Nb2CSb in R-3m was studied in DFT (LDA), where its V/N equals 15.6 A^3/atom.
Within hybrid DFT (HSE06), Ta2FeCoNi4 in Cmmm (remark: doubtful: the cell isn't fully relaxed) is found to have a V/N of 12.8 A^3/atom.
Within DFT-PBEsol, NaBa$_2$AgBr$_6$ in R3 (remark: without LO-TO splitting) is found to have a highest Γ-point phonon frequency of 162 1/cm.
Within DFT-PBEsol, Li3ClBr2 in Imm2 is found to have a calculated band-gap energy of 4.94 eV.
V$_3$Pd in Pm$\bar{3}$n (cell parameters taken from V$_3$Ni) was studied in DFT (LDA), where its D(E) averaged from about 0.2 eV below to about 0.2 eV above E$_F$ equals 1.472 states/eV per atom.
Cu$_3$Al$_3$Se$_4$S$_2$ in Cm was studied in DFT-PBEsol, where its transverse sound velocity v$_t$ of the polycrystalline aggregate equals 2.276 km/s and its θ$_D$^el equals 279.3 K.
Within DFT (LDA), Ba$_2$SrW$_2$O$_9$ in R$\bar{3}$m is found to have a calculated band-gap energy of 2.61 eV.
AgInSTe in I2$_1$2$_1$2$_1$ was studied in DFT (LDA) (remark: doubtful: it includes the strain energy of another functional's geometry), where its heat of formation equals -0.30 eV/atom.
Within SevenNet-0 (machine-learned potential), Mn5Si in R32 is found to have a V/N of 11.1 A^3/atom.
pyrite-type RuS2 in Pa-3 (at 9 GPa) was studied in PET-OMAD-S (machine-learned potential) (remark: without LO-TO splitting), where its highest Γ-point phonon frequency equals 452 1/cm.
Within DFT (r2SCAN), dipotassium diselenide in P$\bar{6}$m2 is found to have a lowest optical phonon frequency at Γ (imaginary shown as negative) of 69.68 1/cm, an average lattice thermal conductivity at 300 K of 0.784 W m-1 K-1, a lattice thermal conductivity perpendicular to the c axis at 300 K of 0.878 W m-1 K-1, a c-axis lattice thermal conductivity at 300 K of 0.594 W m-1 K-1 and a κ$_l$,avg (300 K, no isotope scattering) of 0.786 W m-1 K-1.
Within r2SCAN+rVV10, manganese disulfide in R$\bar{3}$m ((0001) biaxial strain, ε = +2.4%) is found to have a V/N of 20.8 A^3/atom. When unstrained MnS2 (Pa-3) is measured, the volume is 18.76 Å³/atom (diffraction).
Within hybrid DFT (HSE06), YAgNiGe$_2$ in I$\bar{4}$m2 (remark: doubtful: it includes the strain energy of another functional's geometry) is found to have a heat of formation of -0.50 eV/atom.
Within DFT-PBEsol, Ru$_2$Ge in Immm is found to have a heat of formation of 0.05 eV/atom.
Within hybrid DFT (HSE06), ordered CdS$_{0.5}$Te$_{0.5}$ in Pmn2$_1$ (at 1 GPa) is found to have a lattice constant a of 4.368 Å, a b-axis lattice constant of 8.782 Å, a lattice parameter c of 6.132 Å, a mass density of 5.429 g/cc, a mean distance to the closest neighbouring atom of 2.604 Å and a shortest Cd nearest-neighbour distance of 2.533 Å.
Within HISS, CuSn$_2$ in Fm$\bar{3}$m is found to have a V/N of 22.2 A^3/atom.